First-principles data

HSE06 gives NaCd$_4$As$_3$(11$\bar{2}$0) (R$\bar{3}$m, rhombohedral) (6.7 Å thick film) (remark: doubtful: it includes the strain energy of another functional's geometry) an E$_{surf}$ of 0.5 J/m^2.

r2SCAN gives LaBiO$_2$Te(100) (I4mm, tetragonal) (8.1 Å thick film) an E$_{surf}$ of 0.8 J/m^2.

AM05 predicts that a neutral Ni-on-Sb antisite in CoNi$_2$InSb (P$\bar{6}$m2, hexagonal) (cell size N$_{atoms}$ = 30) has an electronic DOS in a window of about ±0.4 eV centered on the Fermi energy of 0.952 states/eV per atom, a near-E$_F$ spin polarization of -19.95 %, a total magnetization of the cell of 4.713 μ_B and a largest local spin magnetic moment μ$_{spin}$ of 0.924 μ_B.

r2SCAN+D3(BJ) predicts that ordered Si$_{0.75}$Ge$_{0.25}$S (Cm, monoclinic) has a mean atomic volume of 23 A^3/atom.

PBEsol gives a Sc substitutional on Ta in TiTaV$_2$Ge$_2$ (P4mm, tetragonal) (sublattice concentration 1/4) a substitution energy of -0.8 eV.

PET-MAD-S 1.6 (machine-learned potential) gives the (100) surface of Sr2HfS4 (Pbam) (14.6 Å film) an E$_{surf}$ of 1.0 J/m^2.

PET-MAD-S 1.6+D3(BJ) (machine-learned potential) gives NbPo$_2$H (R3m, rhombohedral) an isotropic shear modulus μ (Hill approximation) of 18.42 GPa, a Hill-averaged Young's modulus of 46.58 GPa, an elastic tensor component C$_{11}$ of 86.18 GPa, an elastic tensor component C$_{12}$ of 24.76 GPa, an elastic tensor component C$_{13}$ of 14.47 GPa and an elastic tensor component C$_{33}$ of 40.29 GPa.

PET-OMAD-S (machine-learned potential) gives an As substitutional on Ge (site 1 of 5) in Ge$_5$Si$_7$ (Pm, monoclinic) (sublattice concentration 1/10) a substitution energy of 0.4 eV.

PBEsol predicts that Sc$_6$Se$_2$Te$_3$S (C2, monoclinic) has a mixing energy relative to Sc$_3$SeS$_2$ and Sc$_3$SeTe$_2$ in the Immm structure of -11.14 meV/atom.

rev-vdW-DF2 gives ZrW2O8 (C2/m) a computed electronic band gap of 3.4 eV. Experiment gives ZrW2O8 (P213) a band gap of 4.0 eV.

PBEsol gives La$_5$As$_4$Bi (R$\bar{3}$m, rhombohedral) a bulk modulus B of 67 GPa.

r2SCAN predicts that Sn$_2$GeCl$_8$ (P2$_1$/c, monoclinic) (remark: doubtful: it includes the strain energy of another functional's geometry) has a mixing energy relative to Sn$_3$Cl$_8$ and Ge$_3$Cl$_8$ in the P21/c structure of 25.03 meV/atom.